Task: estimate the GGA-PBEsol result for GaTaO4 [Cmmm, No. 65].
Answer: direction-averaged hole mass mh (harmonic mean) 1.761 m_e, polycrystalline shear modulus in the Voigt-Reuss-Hill approximation 100.9 GPa, Young's modulus (Voigt–Reuss–Hill average) 260.4 GPa, VRH Poisson's ratio 0.290 and speed of sound (longitudinal, polycrystalline) 6.525 km s⁻¹

Q: What does GGA-PBEsol give for MgAl2SeSTe2 [P1, No. 1] (remark: doubtful)?
A: The direction-averaged hole mass mh (harmonic mean) is 0.531 m_e.

Q: What does HSE06 give for KH2N [Cm, No. 8]?
A: The average volume per atom is 14.2 Å^3/atom.
Measurements on KH2N (P21/m) find a volume of 13.86 Å³/atom (diffraction).

Q: What does HSE06 give for CsZnAs [P-6m2, No. 187]?
A: The lowest ω_opt(Γ) (< 0 if imaginary) is 60.31 cm-1.

Q: What does r²SCAN give for RuAl7 [Cmmm, No. 65]?
A: The incompressibility is 124 GPa.

Task: estimate the GGA-PBEsol result for TiSi4TaC6 [P3m1, No. 156] (remark: doubtful).
Answer: electrical resistivity at 300 K 155.8 uOhm cm

Task: estimate the vdW-DF3-opt1 result for Sn4TiS4Se6 [P3m1, No. 156] ((0001) in-plane biaxial strain of +0.75%).
Answer: strain energy per atom 0.981 meV/atom and ⟨σ∥⟩ (tension positive) 0.942 GPa

Q: What does HSE06 give for ZnCd3Se4 [P-43m, No. 215]?
A: The calculated Eg is 1.63 eV.

Q: What does HSE06 give for SrCaMgS3 [C2/c, No. 15] (remark: without LO-TO splitting)?
A: The highest Γ-point phonon frequency is 297 cm-1.

Task: estimate the N12 result for rock-salt PbSe [Fm-3m, No. 225] (remark: without LO-TO splitting).
Answer: highest Γ-point phonon frequency 11 cm-1
Experiment gives it a zone-centre TO phonon of 44.4 cm⁻¹ (rock-salt).

Task: estimate the HSE06 result for La2SbSe [R-3m] (on the lattice of La2AsSe).
Answer: DOS within ~0.2 eV of EF 0.333 states/eV per atom and average Fermi velocity 7.283 10⁵ m/s

Q: What does GGA-PBEsol give for Ir5In [P-62m, No. 189]?
A: The DOS within ~0.2 eV of EF is 0.910 states/eV per atom, the polycrystalline shear modulus in the Voigt-Reuss-Hill approximation is 119.8 GPa, the Young's modulus (Voigt–Reuss–Hill average) is 312.3 GPa, the C11 is 425.4 GPa, the C12 is 199.0 GPa and the C13 is 156.7 GPa.

Q: What does HSE06 give for BeCdO2 [I-42d] (at 4.5 GPa)?
A: The calculated Eg is 3.00 eV.

Task: estimate the MS-B86bl result for YNiGe [P63/mmc, No. 194].
Answer: average volume per atom 18.3 Å^3/atom

Q: What does PBEsol+U give for wolframite-type NiMoO4 [P2/c] (-1% biaxial strain in the (001) plane) (remark: not the ground state)?
A: The magnetic moment is 0.33 μB/atom.

Q: What does HSE06 give for L10 FePt [P4/mmm, No. 123] (uniaxial strain ∥ [100]: +1%)?
A: The calculated Eg is 0.00 eV.